Calculated properties

Pb2O3 (lead sesquioxide) [R-3, rhombohedral]
functional: an optimally tuned hybrid with spin-orbit coupling
computed energy band gap: 2.83 eV

As2PoTe2 [Pnma, orthorhombic]
functional: hybrid DFT (HSE06)
computed energy band gap: 0.29 eV

Ba2P2S6 (barium hexathiohypodiphosphate) [R-3m, rhombohedral]
functional: DD-r²SCANH with spin-orbit coupling
computed energy band gap: 3.74 eV
measured: Ba2P2S6 (P21/c): band gap 4.3 eV (powder, 295 K, UV-vis diffuse reflectance)

BiTeI (bismuth telluroiodide) [P3m1, trigonal]
functional: G0W0 with spin-orbit coupling
computed energy band gap: 0.72 eV
measured: optical gap 0.45 eV (295 K, indirect edge, includes participating phonon energy, absorption edge)

ScZrBi [Pmmn]
functional: DFT-PBE
computed energy band gap: 0.00 eV

TlCuFe2O4 [C2/m, monoclinic]
functional: DFT (r2SCAN)
computed energy band gap: 1.68 eV

CsNaAu2S2 [Cmme, orthorhombic]
functional: hybrid DFT (HSE06)
computed energy band gap: 2.87 eV

PdCuBe2 [P4/mmm, tetragonal]
functional: DFT (r2SCAN)
computed energy band gap: 0.00 eV

Na2(ClO4)2·H2O [C2/c, monoclinic]
functional: an optimally tuned hybrid
computed energy band gap: 10.88 eV

NaBe2F5 [Cc], start: r²SCAN
functional: GW (G₀W₀@r²SCAN)
computed energy band gap: 12.51 eV

CuTaF6 [I4/m, tetragonal]
functional: hybrid DFT (HSE06)
computed energy band gap: 2.87 eV

LiCoSeCl [P4/nmm]
functional: r²SCAN+rVV10
computed energy band gap: 0.00 eV

sanguite (potassium copper trichloride)
functional: hybrid DFT (HSE06)
computed energy band gap: 2.96 eV

PdCl2 [C2/m]
functional: hybrid DFT (HSE06)
computed energy band gap: 2.22 eV

Ag6Mo2O7ClF3 [P3m1, trigonal]
functional: hybrid DFT (HSE06)
computed energy band gap: 3.14 eV

MgPo (magnesium polonide) [P42/mnm, tetragonal]
functional: HSE06 with spin-orbit coupling
computed energy band gap: 1.16 eV

La2NH3 [P-3m1, trigonal]
functional: HSEsol
computed energy band gap: 0.94 eV

Ba2SrWO6 [C2/m]
functional: G0W0 with spin-orbit coupling
computed energy band gap: 4.69 eV

LiHoO2 [I41/amd, tetragonal]
functional: hybrid DFT (HSE06)
remark: 4f levels left out
computed energy band gap: 5.99 eV

Ca2TiF6 [I4/mmm, tetragonal]
functional: hybrid DFT (HSE06)
computed energy band gap: 3.32 eV

ZnTe (zinc telluride) [P6422, hexagonal]
functional: hybrid DFT (HSE06)
computed energy band gap: 1.44 eV
measured: ZnTe (F-43m): band gap 2.26 eV (298 K)

LaThPN4 [P21/m]
functional: an optimally tuned hybrid with spin-orbit coupling
computed energy band gap: 3.42 eV

AgNbSe2 [P63mc, hexagonal]
functional: DFT (r2SCAN)
computed energy band gap: 0.00 eV

HClO [P212121]
functional: hybrid DFT (HSE06)
computed energy band gap: 4.43 eV

γ-LiFeO2 [I41/amd]
functional: PBE+U
computed energy band gap: 1.97 eV

BiHfO3F [Pc]
functional: hybrid DFT (HSE06)
computed energy band gap: 4.14 eV

Ra2MnO4 [Fmm2, orthorhombic]
functional: hybrid DFT (HSE06)
computed energy band gap: 1.75 eV

anatase hafnium oxide
functional: DFT-PBE
computed energy band gap: 4.43 eV
measured: HfO2 (phase not stated): band gap 6.0 eV

AcRhTe [P213, cubic]
functional: hybrid DFT (HSE06)
computed energy band gap: 0.00 eV

KBiTi2O6 [Amm2, orthorhombic]
functional: r²SCAN+rVV10
computed energy band gap: 2.89 eV
measured: K0.5Bi0.5TiO3 (alloy, P4mm): optical gap 3.01 eV (ceramic, direct, (αhν)^2 plot, UV-visible Tauc plot)

NaLiAl2S4 [Pc, monoclinic]
functional: hybrid DFT (HSE06)
computed energy band gap: 4.95 eV

LaRuSn2 [Cmcm, orthorhombic]
functional: DFT-PBE
computed energy band gap: 0.00 eV